Simulation summary

ordered Sn₀.₇₅Ge₀.₂₅O (P2₁, No. 4) by HSE06@PBE => calculated E_g 2.2 eV
ordered CuAl₀.₅Ga₀.₅S₂ (I4̄, No. 82), -3% biaxial strain in the (001) plane by PBE+D3 => calculated E_g 1.3 eV
Ag₅Ti₂F₁₃ (C2/m, No. 12) by DFT (PBEsol) => calculated E_g 1.8 eV
ScAlAs₂ (P3m1, No. 156), on the lattice of GaAlAs2 by HSE06 hybrid DFT => calculated E_g 2.4 eV
ordered Sn₀.₅Ge₀.₅SSe, free-standing 2D crystal by HSE06 hybrid DFT => calculated E_g 1.1 eV
SiO₂ (Cmcm, No. 63), +0.5% biaxial strain in the (100) plane by HSE06@PBE => calculated E_g 7.2 eV; vs expt.: unstrained SiO2 (amorphous, fused silica): band gap 9.0 eV (298 K)
Rb₂Au₂Ti₂PN₃ (Fmm2, No. 42) by DFT (PBE) => calculated E_g 0.9 eV
B2 AuZn (Pm-3m), -1% biaxial strain in the (001) plane by DFT (PBEsol) => calculated E_g 0.0 eV; vs expt.: unstrained AuZn (CsCl type, Pm-3m): band gap 0 eV (a metal, no gap)
BaZrO₂Se (P4/mmm, No. 123) by r2SCAN meta-GGA => calculated E_g 2.1 eV
ordered Mg₀.₅Cd₀.₅Se₀.₂₅Te₀.₇₅ (Fmm2, No. 42), +2.4% biaxial strain in the (001) plane by HSE06@PBE => calculated E_g 2.1 eV
LiAg₇ (Fm3̄m, No. 225) by SCAN => calculated E_g 0.0 eV
MoSnS₂Te₂, free-standing 2D crystal by r²SCAN+rVV10 => calculated E_g 0.0 eV
Ga3Al4PAs6 (Cm) by HSE06@PBE => calculated E_g 1.9 eV
ordered Zr₂AlSb₀.₅P₀.₅ (Pm, No. 6), +3% biaxial strain in the (001) plane by DFT (PBEsol) => calculated E_g 0.0 eV
Mg₂TiGeO₆ (R3, No. 146) by DFT (PBE) => calculated E_g 3.2 eV
Bi2ScAlO6 (P-6m2) by HSE06 hybrid DFT => calculated E_g 2.3 eV
LaCuSbCl (R3m, No. 160) by PBEsol0 => calculated E_g 2.9 eV
BaAg₂Ga (R3̄m, No. 166), +1% biaxial strain in the (0001) plane by PBE+D4 => calculated E_g 0.0 eV
MgCdZn₄O₆ (P3m1, No. 156) by HSE06@PBE => calculated E_g 1.7 eV
Rb₃BiCl₆ (Fm3̄m, No. 225), on the lattice of Cs3BiCl6 by HSE06@PBE => calculated E_g 4.9 eV
Mo2S3Se (P3m1), -1% uniaxial strain along [1-100] by HSE06@PBE => calculated E_g 1.2 eV; vs expt.: Mo2S3Se (alloy, P63/mmc): optical gap 1.79 eV (1 layer, photoluminescence)
BaPbSn2O6 (Amm2), -0.5% biaxial strain in the (001) plane by HSE06 hybrid DFT => calculated E_g 2.8 eV
ordered AgTa₀.₅Nb₀.₅O₃ (R3, No. 146) by HSE06@PBE => calculated E_g 3.7 eV
PbZn₅S₃Se₃ (Cm, No. 8) by DFT (PBEsol) => calculated E_g 0.9 eV
ordered Ge₀.₇₅Si₀.₂₅O₂ (Cmmm, No. 65) by DFT (PBEsol) => calculated E_g 1.7 eV
SrFe₂ZrO₆ (P4/mmm, No. 123), at 16 GPa by DFT (PBEsol) => calculated E_g 0.0 eV
monoclinic GaAlO₃, +5.4% shear strain between [010] and [001] by PBE+D3(BJ) => calculated E_g 3.4 eV; vs expt.: GaAlO3 (alloy, R-3c): band gap 6.45 eV (film, XPS energy-loss onset)
thortveitite-type In₂Ge₂O₇, +2% uniaxial strain along [010], other dimensions held by TPSS => calculated E_g 2.1 eV; vs expt.: unstrained In2Ge2O7 (C2/m): band gap 4.43 eV
ordered AlSb₀.₂₅As₀.₇₅ (P4̄3m, No. 215), -0.75% biaxial strain in the (001) plane by HSE06@PBE => calculated E_g 1.3 eV
ordered Mg₀.₅Zn₀.₅O (R3m, No. 160), +3% biaxial strain in the (0001) plane, other dimensions held by r2SCAN meta-GGA => calculated E_g 2.0 eV; vs expt.: Mg0.5Zn0.5O (alloy): band gap 4.5 eV (film)
YGaP₂ (P4̄m2, No. 115), on the lattice of InGaP2 by r2SCAN meta-GGA => calculated E_g 0.7 eV
ordered K₀.₅Na₀.₅HS (Pm, No. 6), -1% biaxial strain in the (001) plane by GW (G0W0@LDA) => calculated E_g 4.9 eV